P2 S6 Sn1 in R3, No. 146 (on the r2SCAN+rVV10 structure) was studied in an optimally tuned hybrid with spin-orbit coupling, where its theoretical band gap equals 2.52 eV. Measurements on it find a band gap of 2.3 eV (layered rhombohedral R3, single crystal, UV-Vis-NIR transmission).
Within HSE06 hybrid DFT, Cu2 O2 Pb1 in C2/c, No. 15 (on the r2SCAN structure) is found to have a theoretical band gap of 1.59 eV. When it is measured, the band gap is 1.7 eV (powder, optical measurement).
Within HSE06+D3, barium pentatitanate in P2<sub>1</sub>/c, No. 14 is found to have a theoretical band gap of 4.35 eV.
Within HSE06 hybrid DFT, elpasolite cesium sodium bismuth chloride is found to have a theoretical band gap of 4.68 eV. In experiments on it, the optical gap is 3.1 eV (powder, diffuse reflectance).
Mg1 Se4 Sn1 Sr1 in Fdd2, No. 43 (on the r2SCAN+rVV10 structure) was studied in mBJ, where its theoretical band gap equals 2.72 eV. Experimentally, Mg1 Se4 Sn1 Sr1 (orthorhombic) has a band gap of 1.8 eV.
Within PBE0, CsInCl3 in I4/m is found to have a theoretical band gap of 3.68 eV. In experiments on CsInCl3 (I4/m), the optical gap is 3.0 eV (charge-ordered distorted double perovskite, 300 K, optical absorbance).
spinel ZnCr<sub>2</sub>Se<sub>4</sub> (on the r2SCAN structure) was studied in r2SCAN0, where its theoretical band gap equals 2.19 eV. Measurements on it find an optical gap of 1.28 eV (spinel, absorption edge).
Within HISS, K4Nb2S11 in Pca21 (on the r2SCAN+rVV10 structure) is found to have a theoretical band gap of 2.68 eV.
Within HSEsol, PbCl2-type thorium disulfide in Pnma, No. 62 is found to have a theoretical band gap of 1.54 eV.
Within optB86b-vdW, alpha-ThSi2-type lanthanum disilicide is found to have a theoretical band gap of 0.00 eV. In the lab, it shows a band gap of 0 eV (tetragonal, a metal, no gap).
Ba3 Cl1 In1 S4 in I4/mcm, No. 140 (on the r2SCAN+rVV10 structure) was studied in G0W0@r2SCAN, where its theoretical band gap equals 4.55 eV.
wurtzite cadmium selenide in P6<sub>3</sub>mc, No. 186 (on the r2SCAN+rVV10 structure) was studied in HSE06 with spin-orbit coupling, where its theoretical band gap equals 1.45 eV. In the lab, it shows a band gap of 1.8 eV (295 K).
calcium metaniobate in Pbcn, No. 60 was studied in r2SCANh, where its theoretical band gap equals 5.14 eV.
Within mTASK, Bi2 I4 O13 in P2<sub>1</sub>2<sub>1</sub>2<sub>1</sub>, No. 19 (on the r2SCAN structure) is found to have a theoretical band gap of 4.40 eV.
Within an optimally tuned hybrid with spin-orbit coupling, demicheleite-(I) (bismuth sulfoiodide) (on the r2SCAN+rVV10 structure) is found to have a theoretical band gap of 1.93 eV. As measured, BiSI (Pnma) has an optical gap of 1.56 eV (light polarised E parallel to c).
Within B3LYP, Cl1 Nb1 O8 Pb2 Se2 in P2<sub>1</sub>, No. 4 (remark: it relaxed far from the starting structure) is found to have a theoretical band gap of 4.03 eV. When Cl1 Nb1 O8 Pb2 Se2 (monoclinic) is measured, the band gap is 3.67 eV.
Within optB88-vdW, Bi2 Cl3 Cs3 I6 in P-3m1, No. 164 is found to have a theoretical band gap of 1.89 eV. In experiments on it, the band gap is 2.07 eV.
B3 Ba6 S12 Sb1 in P2<sub>1</sub>/c, No. 14 (on the r2SCAN+rVV10 structure) was studied in LC-ωPBE, where its theoretical band gap equals 8.09 eV.
α-zinc phosphide in P4<sub>2</sub>/nmc, No. 137 (on the r2SCAN structure) was studied in G0W0@r2SCAN, where its theoretical band gap equals 1.25 eV. As measured, it has a band gap of 1.5 eV (tetragonal, direct).
Within G0W0@HSE06, InGaO<sub>3</sub> II (on the r2SCAN structure) is found to have a theoretical band gap of 4.21 eV. When InGaO3 (β-Ga2O3 type, C2/m) is measured, the band gap is 3.3 eV (approximate).
Within HSE06 with spin-orbit coupling, rock-salt strontium telluride (on the r2SCAN+rVV10 structure) is found to have a theoretical band gap of 2.14 eV. As measured, it has a smallest direct gap of 3.6 eV (optical spectroscopy).
Within QSGW with the vertex, pyrite-type OsS2 in Pa-3 (on the r2SCAN structure) is found to have a theoretical band gap of 0.89 eV. As measured, it has an optical gap of 2.0 eV (pyrite, polycrystal).
pyrochlore yttrium dititanate was studied in B3LYP, where its theoretical band gap equals 4.72 eV.
Within r2SCAN0, tetragonal BiOBr in P4/nmm is found to have a theoretical band gap of 4.11 eV. Experimentally, BiOBr (P4/nmm) has a band gap of 2.75 eV (indirect).
Li2In2GeS6 in Cc (on the r2SCAN structure) was studied in QSGW with the vertex, where its theoretical band gap equals 4.01 eV. When it is measured, the band gap is 3.45 eV (powder).
Within r2SCANh, black orthorhombic cesium lead iodide (on the r2SCAN+rVV10 structure) is found to have a theoretical band gap of 2.50 eV.
As1 K3 Se11 Ta2 in Cc, No. 9 (on the r2SCAN+rVV10 structure) was studied in DD-RSH-CAM with spin-orbit coupling, where its theoretical band gap equals 2.26 eV.
KCu3S2 in C2/m was studied in PBE0, where its theoretical band gap equals 2.18 eV. Measurements on it find a band gap of 1.46 eV (powder, UV-vis absorption).
Within HSE06 with spin-orbit coupling, lorándite TlAsS<sub>2</sub> (on the r2SCAN+rVV10 structure) is found to have a theoretical band gap of 2.10 eV. In the lab, it shows a band gap of 1.8 eV (lorandite).
Within G0W0@PBE, Cs1 O8 Te3 Y1 in R-3, No. 148 (on the r2SCAN structure) is found to have a theoretical band gap of 5.10 eV.
K2 S5 Sn2 in C2/c, No. 15 (on the r2SCAN+rVV10 structure) was studied in HSE06 hybrid DFT, where its theoretical band gap equals 2.41 eV. In the lab, it shows a band gap of 2.36 eV (monoclinic).
Li2ZnGe in F-43m (on the r2SCAN structure) was studied in HSE06 with spin-orbit coupling, where its theoretical band gap equals 0.29 eV.